First-principles data

| formula | space group | lab value | functional | remark | cell volume per atom [Å3/atom] |
|---|---|---|---|---|---|
| InAl4N2P3 | Cm | - | vdW-DF2 | - | 18.4 |
| InGa4P4Sb | Imm2 | - | hybrid DFT (HSE06) | - | 22.8 |
| Nb2V3Tl | Amm2 | - | DFT (r2SCAN) | - | 16.5 |
| TaW | P-1 | - | DFT (r2SCAN) | - | 16.8 |
| FrSnAs | P63mc | - | DFT (r2SCAN) | - | 37.4 |
| cobalt disulphide (CoS2) | Pa-3 | volume 14.16 Å³/atom (295 K, diffraction) | DFT (r2SCAN) | - | 14.0 |
| CoIrGeSi3 | Cm | - | PET-OMat-S (machine-learned potential) | - | 14.8 |
| BeZnMg6S8 | Amm2 | - | hybrid DFT (HSE06) | - | 21.1 |
| CsAcS2 | R-3m | - | SevenNet-l3i5 (machine-learned potential) | - | 35.6 |
| platinum(IV) sulfide (PtS2) | Pbca | PtS2 (P-3m1): volume 18.26 Å³/atom (diffraction) | rev-vdW-DF2 | - | 20.0 |
| RuNi2Cu | R3m | - | r²SCAN+rVV10 | - | 11.6 |
| BaFeRhP2 | I-4m2 | - | hybrid DFT (HSE06) | - | 18.6 |
| Ni2CuIn2 | P3m1 | - | DFT (PBEsol) | - | 15.6 |
| Mo3Pb | Pm-3n | - | DFT (PBEsol) | - | 16.7 |
| LiH2N | C2/c | LiH2N (I-4): volume 8.13 Å³/atom (diffraction) | r²SCAN+D3(BJ) | - | 7.9 |
| Ti5In | Amm2 | - | DFT (PBEsol) | - | 17.4 |
| Sc6Ga2O | Fm-3m | - | DFT (PBEsol) | - | 18.0 |
| CsLiHgF6 | P312 | - | PET-MAD-S 1.6 (machine-learned potential) | - | 18.6 |
| ScTi3Co6Ni2 | R3m | - | DFT (r2SCAN) | doubtful | 12.8 |
| Sc2Ru6B | Fm-3m | - | PET-MAD-S 1.6 (machine-learned potential) | - | 14.2 |
| RhSb2 | P21/c | volume 21.58 Å³/atom (diffraction) | DFT (r2SCAN) | - | 22.1 |
| Fe5Pt2PdNi2 | P4/mmm | - | DFT (PBEsol) | - | 12.4 |
| Y4SiPTeSe | P2/m | - | hybrid DFT (HSE06) | - | 25.2 |
| AgCuAl3 | P-3m1 | - | DFT (r2SCAN) | - | 16.1 |
| Y3ScC2Se2 | P3m1 | - | DFT (PBEsol) | - | 18.7 |
| Al2PAs | Pmn21 | - | hybrid DFT (HSE06) | - | 21.6 |
| Co4Pd3 | Immm | - | DFT (PBEsol) | - | 12.4 |
| La2Ni2Ga | P4/mbm | - | DFT (PBEsol) | - | 20.2 |
| Co2Ag3Al2 | P-1 | - | EAM (force field) | doubtful: it relaxed to a cell whose proportions differ from the given one's by over 8% | 15.2 |
| NaH3O2 | Pbca | - | CHGNet 0.3.0+D3(BJ) (machine-learned potential) | - | 8.7 |
| ZrTiVN4 | Cmc21 | - | hybrid DFT (HSE06) | - | 10.0 |
| ZrTiO4 | P-421m | - | MACE-MPA-0 (machine-learned potential) | - | 12.0 |